## AuCu3-type MgPd3
PET-OMat-S (machine-learned potential) results
modulus of rigidity (Hill average): 30.36 GPa
VRH Young's modulus: 84.34 GPa
C11: 139.0 GPa
C12: 120.3 GPa
C44: 62.99 GPa
Poisson's ratio from the Hill-averaged bulk and shear moduli: 0.389

## LiAgAu2Br8 (P-1, #2)
SevenNet-0+D3(BJ) (machine-learned potential) results
modulus of rigidity (Hill average): 5.34 GPa
VRH Young's modulus: 14.62 GPa

## Cd2SeTe (P-4m2, #115)
DFT-LDA results
modulus of rigidity (Hill average): 14.49 GPa
VRH Young's modulus: 39.90 GPa
C11: 78.81 GPa
C12: 36.09 GPa
C13: 48.17 GPa

## CdZn3Se3Te (Pmm2, #25)
PET-OMAD-S+D3(BJ) (machine-learned potential) results
modulus of rigidity (Hill average): 22.48 GPa
VRH Young's modulus: 60.04 GPa

## FeCoPd (P3m1)
MACE-MPA-0 (machine-learned potential) results
modulus of rigidity (Hill average): 62.85 GPa
VRH Young's modulus: 166.1 GPa
C11: 251.8 GPa
C12: 105.9 GPa
C13: 94.42 GPa
C33: 305.1 GPa

## ZrGeO4 (zirconium orthogermanate) (I-4m2, #119)
MACE-MPA-0 (machine-learned potential) results
modulus of rigidity (Hill average): 53.07 GPa
VRH Young's modulus: 143.7 GPa
C11: 256.5 GPa
C12: 108.1 GPa
C13: 129.5 GPa
C33: 229.0 GPa

## YbScSi2 (Amm2, #38)
DFT (PBE) results
modulus of rigidity (Hill average): 50.83 GPa
VRH Young's modulus: 124.2 GPa
Poisson's ratio from the Hill-averaged bulk and shear moduli: 0.222
polycrystalline longitudinal elastic wave velocity vl: 5.061 km/s
S-wave velocity of the polycrystalline material: 3.026 km/s
Debye temperature ΘD from the average sound velocity: 364.2 K

## Al2PAs (C2)
PET-MAD-S 1.6 (machine-learned potential) results
modulus of rigidity (Hill average): 43.43 GPa
VRH Young's modulus: 108.7 GPa
Poisson's ratio from the Hill-averaged bulk and shear moduli: 0.251
empirically predicted hardness HV: 6.557 GPa
polycrystalline longitudinal elastic wave velocity vl: 6.538 km/s
S-wave velocity of the polycrystalline material: 3.768 km/s

## HfZr2C2N (P3m1, #156)
PET-OMAD-S (machine-learned potential) results
modulus of rigidity (Hill average): 158.7 GPa
VRH Young's modulus: 387.0 GPa
C11: 433.5 GPa
C12: 120.2 GPa
C13: 138.4 GPa
C33: 406.8 GPa

## MnS (manganous sulfide) (Cmc21, #36)
DFT (PBEsol) results
modulus of rigidity (Hill average): 13.74 GPa
VRH Young's modulus: 38.12 GPa
maximum atom-resolved spin moment: 3.659 Bohr magnetons
Poisson's ratio from the Hill-averaged bulk and shear moduli: 0.387
polycrystalline longitudinal elastic wave velocity vl: 4.462 km/s
S-wave velocity of the polycrystalline material: 1.917 km/s
experimental value: MnS (α, Fm-3m): ordered moment = 5 μB (for Mn, low temperature, neutron diffraction)

## Re3Ru5 (Pmm2, #25)
MACE-MPA-0 (machine-learned potential) results
modulus of rigidity (Hill average): 179.3 GPa
VRH Young's modulus: 461.0 GPa

## AlBNP (P-6m2)
PET-MAD-S 1.6+D3(BJ) (machine-learned potential) results
modulus of rigidity (Hill average): 48.17 GPa
VRH Young's modulus: 120.3 GPa
C11: 446.1 GPa
C12: 150.8 GPa
C13: 2.30 GPa
C33: 24.54 GPa

## InSb (indium monoantimonide)
rev-vdW-DF2 results
modulus of rigidity (Hill average): 17.44 GPa
VRH Young's modulus: 45.23 GPa
C11: 53.13 GPa
C12: 29.09 GPa
C44: 22.38 GPa
Poisson's ratio from the Hill-averaged bulk and shear moduli: 0.297
experimental value: shear modulus = 24.2 GPa (zincblende, isotropic polycrystal average), Young's modulus = 61.9 GPa (zincblende, isotropic polycrystal average), C11 = 67.2 GPa (ZnS type, single crystal, adiabatic), C12 = 37.88 GPa (zinc blende), C44 = 30.7 GPa (single crystal, 298 K), Poisson's ratio = 0.298 (isotropic average of measured elastic constants)

## W2MoO9 (Cmmm, #65)
PET-MAD-S 1.6 (machine-learned potential) results
modulus of rigidity (Hill average): 110.6 GPa
VRH Young's modulus: 271.9 GPa

## PdFeGaAl (P4mm)
SevenNet-l3i5 (machine-learned potential) results
modulus of rigidity (Hill average): 56.29 GPa
VRH Young's modulus: 154.7 GPa
C11: 262.1 GPa
C12: 168.5 GPa
C13: 185.3 GPa
C33: 244.1 GPa

## Y2Sc3GaN6 (C2/m, #12)
PET-OMAD-S+D3(BJ) (machine-learned potential) results
modulus of rigidity (Hill average): 119.2 GPa
VRH Young's modulus: 296.3 GPa

## HfZr2TiN4 (Imm2, #44)
PET-MAD-S 1.6 (machine-learned potential) results
modulus of rigidity (Hill average): 171.3 GPa
VRH Young's modulus: 413.9 GPa
Poisson's ratio from the Hill-averaged bulk and shear moduli: 0.208
polycrystalline longitudinal elastic wave velocity vl: 7.377 km/s
S-wave velocity of the polycrystalline material: 4.480 km/s
Debye temperature ΘD from the average sound velocity: 656.7 K

## TiBiAl2O6 (R3, #146)
PET-OMat-S (machine-learned potential) results
modulus of rigidity (Hill average): 79.27 GPa
VRH Young's modulus: 204.4 GPa
C11: 315.3 GPa
C12: 144.8 GPa
C13: 81.20 GPa
C33: 242.3 GPa

## Co4Ti3Al (Im-3m, #229)
MACE-MPA-0 (machine-learned potential) results
modulus of rigidity (Hill average): 60.76 GPa
VRH Young's modulus: 162.3 GPa
C11: 216.4 GPa
C12: 138.7 GPa
C44: 82.00 GPa
Poisson's ratio from the Hill-averaged bulk and shear moduli: 0.336

## AuSn2 (Fm-3m, #225), lattice parameters set to AuIn2 values
MACE-MPA-0 (machine-learned potential) results
modulus of rigidity (Hill average): 14.46 GPa
VRH Young's modulus: 41.22 GPa
C11: 121.9 GPa
C12: 76.82 GPa
C44: 10.66 GPa
experimental value: unstrained AuSn2 (Pbca): Young's modulus = 103 GPa (interfacial layer, nanoindentation)

## NiO (R-3m)
DFT-LDA results
modulus of rigidity (Hill average): 75.63 GPa
VRH Young's modulus: 206.3 GPa
C11: 353.5 GPa
C12: 194.7 GPa
C13: 218.3 GPa
C33: 309.3 GPa
experimental value: shear modulus = 90.77 GPa (298 K, Voigt-Reuss-Hill average of measured pseudocubic elastic constants), Young's modulus = 231.9 GPa (single crystal, 298 K, Voigt-Reuss-Hill average of measured pseudocubic elastic constants)

## HfSi3C4 (P3m1)
GFN1-xTB (tight binding) results
modulus of rigidity (Hill average): 42.39 GPa
VRH Young's modulus: 117.0 GPa
C11: 310.7 GPa
C12: 101.2 GPa
C13: 80.25 GPa

## 2H-carborundum, starting prototype: wurtzite
PBE+D3 results
modulus of rigidity (Hill average): 187.7 GPa
VRH Young's modulus: 437.8 GPa
C11: 504.4 GPa
C12: 105.1 GPa
C13: 51.65 GPa
experimental value: SiC (hexagonal, P63mc): Young's modulus = 400 GPa (single crystal, whisker); SiC (α, P63mc): shear modulus = 179 GPa

## Se (elemental selenium) (P3121, #152)
PET-MAD-S 1.6+D3(BJ) (machine-learned potential) results
remark: doubtful: it relaxed to a cell whose proportions differ from the given one's by over 8%
modulus of rigidity (Hill average): 8.03 GPa
VRH Young's modulus: 19.90 GPa
C11: 14.71 GPa
C12: 4.56 GPa
C13: 8.79 GPa
C33: 68.34 GPa
experimental value: shear modulus = 6.6 GPa (trigonal gray, polycrystal), Young's modulus = 23.4 GPa (hexagonal, isotropic average from single-crystal elastic constants, ultrasonics), C11 = 19.8 GPa (at room temperature, on a single crystal), C12 = 7.1 GPa (hexagonal, single crystal, 300 K), C13 = 26.2 GPa (hexagonal, single crystal, 300 K), C33 = 74.1 GPa (hexagonal, single crystal, 300 K)

## InGa5As6 (R3, #146)
GFN1-xTB (tight binding) results
modulus of rigidity (Hill average): 27.31 GPa
VRH Young's modulus: 70.90 GPa
C11: 98.79 GPa
C12: 42.73 GPa
C13: 31.07 GPa
C33: 120.3 GPa

## Sr2HfTiO6 (Amm2, #38)
MACE-MPA-0 (machine-learned potential) results
modulus of rigidity (Hill average): 78.70 GPa
VRH Young's modulus: 197.5 GPa
Poisson's ratio from the Hill-averaged bulk and shear moduli: 0.255
polycrystalline longitudinal elastic wave velocity vl: 6.237 km/s
S-wave velocity of the polycrystalline material: 3.578 km/s
Debye temperature ΘD from the average sound velocity: 497.7 K

## Al6N3AsP2 (P31m, #157)
PET-OMat-S (machine-learned potential) results
modulus of rigidity (Hill average): 57.50 GPa
VRH Young's modulus: 146.1 GPa
C11: 173.2 GPa
C12: 55.70 GPa
C13: 67.01 GPa
C33: 243.0 GPa

## Zn5STe4 (I4/mmm)
PET-OMat-S (machine-learned potential) results
modulus of rigidity (Hill average): 9.36 GPa
VRH Young's modulus: 25.37 GPa
C11: 67.29 GPa
C12: 31.51 GPa
C13: 20.01 GPa
C33: 25.34 GPa

## Mn4GaAlC2 (P-6m2, #187)
SevenNet-0 (machine-learned potential) results
modulus of rigidity (Hill average): 45.84 GPa
VRH Young's modulus: 126.1 GPa
C11: 272.8 GPa
C12: 196.5 GPa
C13: 125.5 GPa
C33: 174.1 GPa

## BaCd2P2 (P-3m1, #164)
PET-OMAD-S (machine-learned potential) results
modulus of rigidity (Hill average): 32.12 GPa
VRH Young's modulus: 80.54 GPa
C11: 104.3 GPa
C12: 31.54 GPa
C13: 33.34 GPa
C33: 86.89 GPa

## LiMgAlF6 (P312, #149)
DFT (PBEsol) results
modulus of rigidity (Hill average): 55.45 GPa
VRH Young's modulus: 138.2 GPa
C11: 162.7 GPa
C12: 55.61 GPa
C13: 58.71 GPa

## CdZnTe2 (P-4m2, #115)
DFT-LDA results
modulus of rigidity (Hill average): 20.21 GPa
VRH Young's modulus: 53.58 GPa
C11: 82.57 GPa
C12: 27.43 GPa
C13: 43.06 GPa